First-principles data

PdSeS (Pca2_1, #29), As_S center, 1 in 8
functional: DFT-PBEsol
a: 6.882 angstrom
b-axis length: 5.782 angstrom
lattice parameter c: 5.722 angstrom
⟨d⟩ from the doped site to its 3 NNs: 2.436 angstrom
relative variation of the volume per atom: -5.889 %

CaPbF4 (P21/m), O substituting for F (site 1 of 4), 6.25% O
functional: DFT-PBEsol
a: 6.156 angstrom
b-axis length: 3.725 angstrom
lattice parameter c: 7.281 angstrom
⟨d⟩ from the doped site to its 3 NNs: 2.334 angstrom
relative variation of the volume per atom: -1.511 %

TiHfCN (P4mm, #99), B_N center (next to 1 Hf and 5 Ti), 1 in 8
functional: DFT-r2SCAN
a: 3.157 angstrom
lattice parameter c: 8.928 angstrom
⟨d⟩ from the doped site to its 6 NNs: 2.210 angstrom
relative variation of the volume per atom: 0.979 %

In2Ga2As3Sb (P1, #1)
functional: DFT-PBE
a: 4.289 angstrom
b-axis length: 7.422 angstrom
lattice parameter c: 7.491 angstrom

rock-salt PbSe (Fm-3m)
functional: DFT-PBEsol
a: 6.106 angstrom
calculated density: 8.348 g/cm³
average nearest-neighbor distance: 3.053 angstrom
mean Pb–neighbor distance (6 nearest neighbors): 3.053 angstrom
expt.: a = 6.147 Å (300 K), density 8.1 g/cm³ (clausthalite, cubic, single crystal)

SnSi3O8 (C2, #5), In_Si center (site 2 of 2), 1 in 6
functional: DFT-PBEsol
a: 7.435 angstrom
b-axis length: 7.382 angstrom
lattice parameter c: 7.328 angstrom
⟨d⟩ from the doped site to its 4 NNs: 2.013 angstrom
relative variation of the volume per atom: 7.281 %

WMo3 (Cmmm, #65), Ta_Mo center (next to 8 Mo), 8.33% Ta
functional: DFT-PBEsol
a: 3.146 angstrom
b-axis length: 4.444 angstrom
lattice parameter c: 8.904 angstrom
⟨d⟩ from the doped site to its 8 NNs: 2.732 angstrom
relative variation of the volume per atom: 0.644 %

Zr2InC MAX phase (P63/mmc), Ge substituting for In, 1 in 8
functional: DFT-r2SCAN
a: 3.360 angstrom
lattice parameter c: 14.88 angstrom
⟨d⟩ from the doped site to its 12 NNs: 3.229 angstrom
relative variation of the volume per atom: -1.239 %

Tl (P6_3/mmc, #194), Sn_Tl center, under -1% of biaxial strain in the (0001) plane, 1 in 36
functional: DFT-PBE
a: 3.581 angstrom
lattice parameter c: 5.620 angstrom
⟨d⟩ from the doped site to its 12 NNs: 3.502 angstrom
relative variation of the volume per atom: -0.255 %

NbMo3S4Se4 (Pm)
functional: r²SCAN+D3(BJ)
a: 5.674 angstrom
b-axis length: 3.278 angstrom
lattice parameter c: 12.60 angstrom
β (conventional cell): 90.87 deg

GeBi2Sb2Te7 (P-3m1, #164)
functional: rev-vdW-DF2
a: 4.346 angstrom
lattice parameter c: 23.82 angstrom

In2PSb (P3m1, #156)
functional: DFT-PBE
a: 4.441 angstrom
lattice parameter c: 7.330 angstrom
calculated density: 5.073 g/cm³
average nearest-neighbor distance: 2.662 angstrom
shortest interatomic distance: 2.589 angstrom

InGaS3 (R3c, #161)
functional: DFT-PBE
a: 6.442 angstrom
lattice parameter c: 17.30 angstrom

In3Ga2P3As2 (Cm)
functional: DFT-PBE
a: 7.200 angstrom
b-axis length: 4.158 angstrom
lattice parameter c: 17.10 angstrom

cooperite (PtS), Cl_S center, under -0.75% of biaxial strain in the (001) plane, 1 in 16
functional: DFT-PBEsol
a: 3.449 angstrom
lattice parameter c: 6.147 angstrom
⟨d⟩ from the doped site to its 4 NNs: 2.386 angstrom
relative variation of the volume per atom: 0.670 %

TaMoS3Se (P3m1)
functional: PBE+D3(BJ)
a: 3.257 angstrom
lattice parameter c: 12.20 angstrom

TiSiO4 (P321)
functional: DFT-PBEsol
a: 5.296 angstrom
lattice parameter c: 9.268 angstrom

GeSi5N8 (Pm, #6), Ga_Si center (site 4 of 5), 20% Ga
functional: DFT-r2SCAN
a: 7.766 angstrom
b-axis length: 2.969 angstrom
lattice parameter c: 7.846 angstrom
⟨d⟩ from the doped site to its 4 NNs: 1.858 angstrom
relative variation of the volume per atom: 4.798 %

FeB-type TiSi (Pnma, #62)
functional: DFT-PBEsol
a: 6.451 angstrom
b-axis length: 3.622 angstrom
lattice parameter c: 4.963 angstrom
calculated density: 4.351 g/cm³
average nearest-neighbor distance: 2.467 angstrom
shortest interatomic distance: 2.390 angstrom
expt.: a = 6.55, b = 3.64, c = 4.99 Å (published cell of synthetic TiSi, on the paper's own axes), density 4.21 g/cm³ (X-ray)

CaZn2Sb2 (P-3m1, #164)
functional: DFT-PBEsol
a: 4.418 angstrom
lattice parameter c: 7.341 angstrom
calculated density: 5.545 g/cm³
average nearest-neighbor distance: 2.775 angstrom
shortest interatomic distance: 2.676 angstrom
expt.: a = 4.434, c = 7.449 Å (trigonal CaAl2Si2 type, 173 K, single crystal x-ray diffraction)

SnGeSi10 (Cm, #8)
functional: DFT-r2SCAN
a: 14.57 angstrom
b-axis length: 3.906 angstrom
lattice parameter c: 9.369 angstrom
β (conventional cell): 106.1 deg

TiCrC2 (R-3m, #166)
functional: DFT-PBE
remark: doubtful
a: 2.958 angstrom
lattice parameter c: 14.56 angstrom
calculated density: 5.593 g/cm³
average nearest-neighbor distance: 2.078 angstrom
shortest interatomic distance: 2.059 angstrom

Cu2Cd Laves phase (P6_3/mmc, #194), Ag_Cd center, 8.33% Ag
functional: DFT-PBE
a: 5.044 angstrom
lattice parameter c: 8.107 angstrom
⟨d⟩ from the doped site to its 16 NNs: 2.957 angstrom
relative variation of the volume per atom: -0.522 %

HfTiGeSi3 (C2, #5), Sb_Ge center, 25% Sb
functional: DFT-r2SCAN
a: 4.992 angstrom
b-axis length: 8.579 angstrom
lattice parameter c: 5.071 angstrom
⟨d⟩ from the doped site to its 10 NNs: 2.837 angstrom
relative variation of the volume per atom: 1.968 %

MnFePtNi (P4mm, #99), Ag_Fe center, 1 in 8
functional: DFT (LDA)
a: 2.624 angstrom
lattice parameter c: 6.985 angstrom
⟨d⟩ from the doped site to its 12 NNs: 2.630 angstrom
relative variation of the volume per atom: 1.429 %

K2PdCl4 (P4/mmm), Ba substituting for K, under +0.75% of biaxial strain in the (001) plane, 1 in 8
functional: DFT-PBEsol
a: 7.037 angstrom
lattice parameter c: 4.052 angstrom
⟨d⟩ from the doped site to its 8 NNs: 3.133 angstrom
relative variation of the volume per atom: -0.579 %

AlAs
functional: DFT-PBEsol
a: 5.675 angstrom
calculated density: 3.704 g/cm³
average nearest-neighbor distance: 2.457 angstrom
mean As–neighbor distance (4 nearest neighbors): 2.457 angstrom
expt.: a = 5.66 Å (zincblende, 291 K), density 3.76 g/cm³ (zincblende)

Ga4NAs2Sb (Pmm2, #25), Pb_Ga center (next to 2 N), 1 in 16
functional: DFT-r2SCAN
a: 3.903 angstrom
b-axis length: 7.859 angstrom
lattice parameter c: 5.524 angstrom
⟨d⟩ from the doped site to its 2 NNs: 2.657 angstrom
relative variation of the volume per atom: 2.534 %

Li3NbS4 (P-43m, #215), Ga_Li center, 4.17% Ga
functional: DFT-r2SCAN
a: 6.096 angstrom
⟨d⟩ from the doped site to its 4 NNs: 2.539 angstrom
relative variation of the volume per atom: 1.548 %

Pb4S3Se (R-3m, #166), Au_Pb center (next to 6 S), 25% Au
functional: DFT-PBEsol
a: 4.197 angstrom
lattice parameter c: 38.41 angstrom
⟨d⟩ from the doped site to its 6 NNs: 2.750 angstrom
relative variation of the volume per atom: -8.097 %

alpha-GeTe
functional: DFT-PBEsol
a: 4.156 angstrom
lattice parameter c: 10.44 angstrom
calculated density: 6.385 g/cm³
average nearest-neighbor distance: 2.827 angstrom
shortest interatomic distance: 2.827 angstrom
expt.: a = 4.156, c = 10.663 Å (rhombohedral, hexagonal axes), density 6.19 g/cm³ (298 K)

wurtzite CdSe (P63mc), Bi substituting for Se, 1 in 18
functional: DFT-PBEsol
a: 4.313 angstrom
lattice parameter c: 7.117 angstrom
⟨d⟩ from the doped site to its 4 NNs: 2.812 angstrom
relative variation of the volume per atom: 1.465 %